RhCo [P-6m2, No. 187] by PBEsol -> atomic volume 12.3 A^3/atom
ordered Hf0.5Zr0.5S2 [P-3m1, No. 164], at 1 GPa by LDA -> atomic volume 20.3 A^3/atom
W2TiGeSi5 [I4mm, No. 107] by PBEsol -> atomic volume 13.8 A^3/atom
ordered In0.5Ga0.25Al0.25P [Cm, No. 8], -3% biaxial strain in the (001) plane by GFN1-xTB (tight binding) -> atomic volume 23.1 A^3/atom
CuPt-ordered Ga0.5Al0.5As [R3m, No. 160], -3% uniaxial strain along [0001] by PBE -> atomic volume 23.4 A^3/atom
InAg7O4 [P2/m] by PBEsol -> atomic volume 17.6 A^3/atom
ordered Si0.5Sn0.5 [Imm2, No. 44], +1% uniaxial strain along [100] by PBEsol -> atomic volume 27.0 A^3/atom
Nb6GaPb [Pm-3, No. 200] by PBE -> atomic volume 18.3 A^3/atom
rock-salt ZnTe [Fm-3m] by PBEsol -> atomic volume 22.9 A^3/atom [experimental value: ZnTe (F-43m): volume = 28.22 Å³/atom (diffraction)]
Pb9TiO11 [P4, No. 75], -2.25% biaxial strain in the (001) plane by PBE+D3(BJ) -> atomic volume 18.7 A^3/atom
Co4NiSi10 [C2/m], -1.6% uniaxial strain along [001] by PBE -> atomic volume 12.8 A^3/atom
Zr2N2O [P2_1/m, No. 11], +3% biaxial strain in the (001) plane by r2SCAN -> atomic volume 13.3 A^3/atom